Comparing methods with experiment: volume

monoclinic Sm2SiO4Te: calculated: DFT-r2SCAN 16.75 Å³/atom | lab: 16.62 Å³/atom (diffraction)
Ba2B6O9(OH)4 (P21): calculated: PBE0 10.01 Å³/atom; DFT-PBE 10.29 Å³/atom; DFT-PBEsol 9.77 Å³/atom | lab: 9.86 Å³/atom (296 K, diffraction)
Ba3NiTa2O9 (P-3m1): calculated: DFT-PBE 13.84 Å³/atom; PBE0 13.53 Å³/atom; DFT-PBEsol 13.26 Å³/atom | lab: 13.53 Å³/atom (diffraction)
Ho6Co2Ga (Immm): calculated: DFT-r2SCAN 23.67 Å³/atom; DFT-PBE 23.72 Å³/atom | lab: 23.72 Å³/atom (diffraction)